First-principles data

ordered Hf0.5Zr0.5SiAs (P4mm), on the lattice of HfZrGe2As2 by HSE06 → density of states N(E) averaged over approximately EF ± 0.2 eV 0.286 states/eV per atom
AlC2SeSn4 (P-6m2) by PBEsol → density of states N(E) averaged over approximately EF ± 0.2 eV 0.310 states/eV per atom
PdNb2S6 (C2/m), +2.4% biaxial strain in the (010) plane by vdW-DF2 → density of states N(E) averaged over approximately EF ± 0.2 eV 0.161 states/eV per atom, E(ε) − E(0) 7.210 meV/atom, mean biaxial stress (tension positive) 2.051 GPa
C4Ti2VZr (C2/m), -3.6% biaxial strain in the (001) plane by LDA (remark: doubtful: the average over energy may be far from the value at the Fermi level itself, and can even change the other way) → density of states N(E) averaged over approximately EF ± 0.2 eV 0.280 states/eV per atom
AlC2SnTi6 (Fm-3m) by optB88-vdW → density of states N(E) averaged over approximately EF ± 0.2 eV 0.742 states/eV per atom
InNiPd2 (P4/mmm), on the lattice of Pd2AuIn by r²SCAN+rVV10 → density of states N(E) averaged over approximately EF ± 0.2 eV 0.761 states/eV per atom, average Fermi velocity 3.018 10⁵ m/s, spin polarisation near the Fermi level -72.12 %, maximum local spin moment 0.732 μB
Ir7Sn (Fm-3m), +1.6% uniaxial strain along [110] by MVS → density of states N(E) averaged over approximately EF ± 0.2 eV 0.659 states/eV per atom
MnP-type NiSi (Pnma), +2.25% shear strain between [001] and [010] by MS1 → density of states N(E) averaged over approximately EF ± 0.2 eV 0.268 states/eV per atom
Hf2N (I4_1/amd), on the lattice of Ti2N by vdW-DF-cx → density of states N(E) averaged over approximately EF ± 0.2 eV 0.384 states/eV per atom
Au2U (P6/mmm) by PBEsol+SOC (remark: not the ground state) → density of states N(E) averaged over approximately EF ± 0.2 eV 1.809 states/eV per atom, maximum local spin moment 1.910 μB, maximum absolute local orbital moment 1.319 μB; vs experiment: ordered moment 1 μB (for U, 2 K, magnetometry and neutron diffraction)
CCrN4V4 (I4mm) by r2SCAN (remark: doubtful) → density of states N(E) averaged over approximately EF ± 0.2 eV 0.549 states/eV per atom, spin polarisation near the Fermi level -24.27 %, maximum local spin moment 2.477 μB
IrMoNi (P2_1/m) by r2SCAN → density of states N(E) averaged over approximately EF ± 0.2 eV 0.735 states/eV per atom, Voigt–Reuss–Hill shear modulus 121.0 GPa, E_Hill 319.5 GPa, Poisson's ratio from the Hill-averaged bulk and shear moduli 0.320, longitudinal sound velocity vl (polycrystalline) 5.648 km/s, S-wave velocity of the polycrystalline material 2.905 km/s
O5Ti4 (I4/m), +1% biaxial strain in the (100) plane by MS-B86bl → density of states N(E) averaged over approximately EF ± 0.2 eV 0.436 states/eV per atom, E(ε) − E(0) 1.069 meV/atom, mean biaxial stress (tension positive) 3.291 GPa
SrIr3Al2 (P6/mmm), on the lattice of SrIr3Ga2 by r2SCAN (remark: doubtful) → density of states N(E) averaged over approximately EF ± 0.2 eV 0.444 states/eV per atom
AsFeNi (P-62m) by PBEsol+SOC → density of states N(E) averaged over approximately EF ± 0.2 eV 0.806 states/eV per atom, maximum local spin moment 1.534 μB, maximum absolute local orbital moment 0.049 μB
ordered Mg0.25Cd0.75O (Pmmm), +3% biaxial strain in the (001) plane by AM05 → density of states N(E) averaged over approximately EF ± 0.2 eV 0.074 states/eV per atom, E(ε) − E(0) 16.41 meV/atom, mean biaxial stress (tension positive) 7.054 GPa